{"compound": "cubic sodium lithium antimonide (Na₂LiSb)", "space_group": "F4̄3m", "method": "DFT-HSE06", "lattice constant a [Å]": 7.162, "density [g/cm³]": 3.158, "mean distance to the nearest neighbour [Å]": 3.101}
{"compound": "BaAl2O4", "space_group": "P6322", "method": "DFT-r2SCAN", "lattice constant a [Å]": 5.204, "lattice constant c [Å]": 8.894, "density [g/cm³]": 4.065, "mean distance to the nearest neighbour [Å]": 1.910, "shortest distance from Ba to its first shell of neighbours [Å]": 2.886, "longest distance from Ba to its first shell of neighbours [Å]": 3.004, "experimental value": "a = 5.227 Å (hexagonal, subcell; superstructure doubles a, X-ray diffraction); BaAl2O4 (P63): density = 3.99 g/cm³"}
{"compound": "MgAlIn2", "space_group": "I-4m2", "system": "-1.5% biaxial strain in the (001) plane", "method": "DFT-r2SCAN", "lattice constant a [Å]": 4.302, "lattice constant c [Å]": 9.371, "density [g/cm³]": 5.380, "mean distance to the nearest neighbour [Å]": 3.042, "shortest distance from Mg to its first shell of neighbours [Å]": 3.042, "longest distance from Mg to its first shell of neighbours [Å]": 3.180}
{"compound": "rhombohedral scandium carbide (Sc₂C)", "space_group": "R3̄m", "method": "DFT-r2SCAN", "lattice constant a [Å]": 3.335, "lattice constant c [Å]": 16.55, "density [g/cm³]": 3.184, "mean distance to the nearest neighbour [Å]": 2.285, "mean distance from Sc to its 3 nearest neighbours [Å]": 2.285, "experimental value": "a = 3.337, c = 16.346 Å (295 K, powder X-ray diffraction)"}